compound & symmetry & system & theory & remark & result & expt. \\
\hline
Ag1 Al3 Cu1 & Cm & uniaxial strain ∥ [100]: +0.8% & r2SCAN & - & volume per atom 15.2 Å³ per atom & - \\
Hf1 O8 Si1 Sn2 & P2/m & - & PBEsol & - & harmonic average of the effective mass of holes over crystal directions 1.776 m0 & - \\
Nb5Ge3 & I4/mcm & +2% biaxial strain in the (001) plane, other dimensions held & MACE-MPA-0 (machine-learned potential) & - & strain energy 19.57 meV/atom; ⟨σ∥⟩ (tension positive) 8.735 GPa & - \\
Cr1 Nb1 S4 & P-6m2 & +1.2% isotropic strain within the (0001) plane & rVV10 & doubtful & volume per atom 18.8 Å³ per atom & - \\
As1 Ga4 P2 Sb1 & R3m & in the In4P2AsSb lattice & MACE-MPA-0 (machine-learned potential) & - & G_VRH 23.18 GPa; E_VRH 46.98 GPa; stiffness matrix element C11 53.26 GPa; stiffness matrix element C12 4.44 GPa; stiffness matrix element C13 -1.83 GPa; stiffness matrix element C33 39.49 GPa & - \\
wurtzite CdS & P63mc & at 3 GPa & PET-MAD-S 1.6 (machine-learned potential) & - & volume per atom 24.2 Å³ per atom & CdS (P63mc) at ambient pressure: volume = 25.12 Å³/atom (diffraction) \\
Ga2 N3 Y1 & P3m1 & - & r2SCAN & - & harmonic average of the effective mass of holes over crystal directions 2.447 m0 & - \\
Cu1 Sb1 Sr1 & P63/mmc & +3% isotropic strain within the (0001) plane & PET-MAD-S 1.6 (machine-learned potential) & - & volume per atom 27.1 Å³ per atom & - \\
WMoTe4 & P-3m1 & +0.75% biaxial strain in the (0001) plane & rev-vdW-DF2 & - & volume per atom 25.7 Å³ per atom & - \\
Al2 As3 B4 N3 & Amm2 & in the Al2B4N3P3 lattice & rev-vdW-DF2 & - & theoretical Eg 0.33 eV & - \\
Lu1 O14 Ta2 Y5 & C2/m & in the LaY5Ta2O14 lattice & mBJ & - & harmonic average of the effective mass of holes over crystal directions 2.563 m0 & - \\
In4 S1 Se3 & P3m1 & +4.5% [11-20]/[0001] shear strain & rev-vdW-DF2 & - & theoretical Eg 0.30 eV & - \\
HfTiV2O8 & C222 & -0.5% biaxial strain in the (010) plane & PBEsol & - & a-axis lattice constant 5.323 Å; b-axis length 9.773 Å; c 5.329 Å; mass density 5.466 g cm⁻³; mean nearest-neighbour (NN) spacing 1.910 Å; shortest Hf–neighbor distance in the first coordination shell 2.009 Å & - \\
Ni2GeO4 & Fd-3m & +1.5% biaxial strain in the (001) plane & PBEsol+U & - & net magnetization 0.57 μ_B/atom & - \\
Cd3 Pb1 Se2 Te2 & Cm & - & PBEsol & - & formation enthalpy -0.38 eV atom⁻¹ & - \\
Bi3 Sb1 Te6 & R3m & -2.4% isotropic strain within the (0001) plane & GFN1-xTB (tight binding) & - & volume per atom 29.6 Å³ per atom & - \\
K1 La1 O6 Ti2 & Amm2 & uniaxial strain ∥ [100]: +2% & r2SCAN & - & theoretical lowest direct band-gap energy E_dir 2.528 eV & - \\
shandite Ni3Pb2S2 & - & - & vdW-DF2 & - & volume per atom 20.5 Å³ per atom & volume = 17.51 Å³/atom (diffraction) \\
rutile SnO2 & P42/mnm & uniaxial strain ∥ [001]: -3% & MACE-MPA-0 (machine-learned potential) & without LO-TO splitting & maximum zone-center phonon frequency (no LO-TO splitting) 713 cm⁻¹ & unstrained SnO2 (rutile, P42/mnm): highest zone-centre phonon = 776 cm⁻¹ (single crystal, B2g, Raman) \\
Ir1 Pd2 Ti1 & Fm-3m & - & PBEsol & - & electronic DOS in a window of about ±0.2 eV centered on the Fermi energy 0.914 states/eV per atom; mean magnitude of the group velocity on the Fermi surface 2.740 10⁵ m/s & - \\
Ag1 Au3 Pd2 & C2/m & +1% isotropic strain within the (001) plane & PBEsol & doubtful: two programs disagree under PBEsol & strain energy 2.498 meV/atom & - \\
Li3 S4 Sb1 & I-43m & - & LDA & - & harmonic average of the effective mass of holes over crystal directions 0.712 m0 & - \\
Al1 As5 Ga2 In2 & Cm & - & MACE-MPA-0 (machine-learned potential) & - & volume per atom 25.9 Å³ per atom & - \\
lonsdaleite Si & - & - & PBE & - & longitudinal sound speed in the polycrystalline material 8.663 km s⁻¹; speed of sound (shear waves, polycrystal) 5.202 km s⁻¹; Debye temperature (elastic) 626.8 K & Si (Fd-3m): longitudinal speed of sound = 8429 m/s; Si (diamond, Fd-3m): transverse speed of sound = 5845 m/s (298 K); Si (phase not stated): Debye temperature = 647 K (elastic-limit (low-temperature) value, semiconducting phase) \\